Simulation summary

rhombohedral CaHgBr2 in R-3m by PET-MAD-S 1.6 (machine-learned potential) => bulk modulus 7 GPa
orthorhombic Mg2Be3S4Se in Imm2 by r2SCAN (remark: without LO-TO splitting) => highest zone-center phonon 598 cm-1
hexagonal YTaN2 in P63/mmc by r2SCAN => lowest optical phonon at the zone centre (negative if imaginary) 97.63 cm⁻¹
monoclinic LuNbSe4 in C2/c by SevenNet-l3i5 (machine-learned potential) (remark: without LO-TO splitting) => highest zone-center phonon 261 cm-1
rhombohedral ordered TiPtGe0.5Si0.5 in R3m by MACE-MPA-0 (machine-learned potential) => elastic constant C44 53.76 GPa, Poisson's ratio (Hill average) 0.347, longitudinal speed of sound in a polycrystal 5.163 km/s, transverse speed of sound in a polycrystal 2.500 km/s, elastic Debye temperature 321.9 K
tetragonal MoPt4 in I4/m, +0.5% biaxial strain in the (001) plane by PBEsol => volume 15 Å³/atom
MoNi3 in P63/mmc by LDA => density of states within about 0.2 eV of the Fermi level 1.008 states/eV per atom
Zr3V3N4 in R32 by r2SCAN+SOC => density of states within about 0.2 eV of the Fermi level 0.582 states/eV per atom
triclinic La7GaO12 in P1 by DSH => calculated band gap 6.4 eV
AlBP2 in P-4m2, -0.5% uniaxial strain along [110] by LDA (VWN) => calculated smallest direct gap 0.648 eV
monoclinic BaSrHfPtO6 in Cm by r2SCAN => density 8.618 g/cm³, mean distance to the nearest neighbour 2.158 Å, lattice constant a 9.942 Å, lattice constant b 5.738 Å, lattice constant c 5.751 Å, β of the conventional cell 125.3 °
zircon-type yttrium orthovanadate by PBEsol => elastic constant C44 45.87 GPa, Poisson's ratio (Hill average) 0.337, longitudinal speed of sound in a polycrystal 6.927 km/s, transverse speed of sound in a polycrystal 3.438 km/s, elastic Debye temperature 486.6 K [observed: C44 48.2 GPa (zircon, 300 K, ultrasonic); YVO4 (I41/amd): Poisson's ratio 0.33 (single crystal, Nd-doped)]
tetragonal CaLa2InS in P4/mmm by r2SCAN+D3(BJ)-ATM => volume 32 Å³/atom
orthorhombic ordered SrSe0.25S0.5Te0.25 in Pmmm by PBEsol => transverse speed of sound in a polycrystal 2.590 km/s, elastic Debye temperature 275.4 K
tetragonal Ti2Sn in I4/mmm, on the lattice of Hf2Sn by HSE06 (remark: without LO-TO splitting) => highest zone-center phonon 208 cm-1
orthorhombic BaCdAl2Si in Imm2 by PET-MAD-S 1.6 (machine-learned potential) => lowest optical phonon at the zone centre (negative if imaginary) 69.36 cm⁻¹